[r2SCAN meta-GGA] Ca2GaPN4 [I-4, no. 82]: net magnetization = 0.00 μ_B/atom
[r2SCAN meta-GGA] Sr2BiVO6 [Cmc2_1, no. 36]: shear modulus G = 26 GPa, E = 68 GPa
[DFT (PBEsol)] YNiAl2 [Cmcm]: formation energy from the elements = -0.66 eV per atom
[r2SCAN meta-GGA] YRuO4(10-1) surface [Pc, no. 7] (remark: may be polar): surface energy σ = 1.27 J/m2
[r²SCAN+U] LiCoPO4 [Cc]: shear modulus G = 28 GPa, E = 74 GPa [experiment: LiCoPO4 (Pnma): Young's modulus = 106 GPa (polycrystal, 98% dense, nanoindentation)]
[r²SCAN+rVV10] RaTaS3(21-30) surface [P6_3/mmc, no. 194]: work function Φ = 3.49 eV
[r²SCAN+rVV10] Bi3AsSe3 [P2_1/m, no. 11]: net magnetization = 0.00 μ_B/atom
[a learned potential, on slabs that it relaxed and DFT didn't] thallium molybdenum purple bronze (TlMo6O17): area-weighted surface energy of the Wulff shape (MLIP-relaxed slabs, no DFT relaxation) = 0.51 J/m2, area fraction of the dominant facet family in the Wulff shape (MLIP-relaxed slabs, no DFT relaxation) = 47 %, Wulff shape flatness (MLIP-relaxed slabs, no DFT relaxation) = 2.11, equilibrium crystal shape (ECS) elongation from MLFF-relaxed slabs without DFT relaxation = 1, ECS sphericity from MLFF-relaxed slabs without DFT relaxation = 0.80
[r2SCAN meta-GGA] Ca2InN(021) surface [Cmcm, no. 63]: work function Φ = 2.59 eV
[rev-vdW-DF2] In3Se4 [R-3m, no. 166]: mean atomic volume = 25.5 Å3/atom
[r2SCAN meta-GGA] Hf3ZnN [Cmcm, no. 63], Mg_{i} center (remark: with one Zn atom pushed out of its site, with the framework broken): binding energy Eb of one inserted Mg atom = -4.17 eV
[r2SCAN meta-GGA] Zr3C2 [R-3m], no spin: density ρ = 6.29 g/cc, E_coh per atom = 7.31 eV per atom, density of states at the Fermi level = 0.364 per eV per atom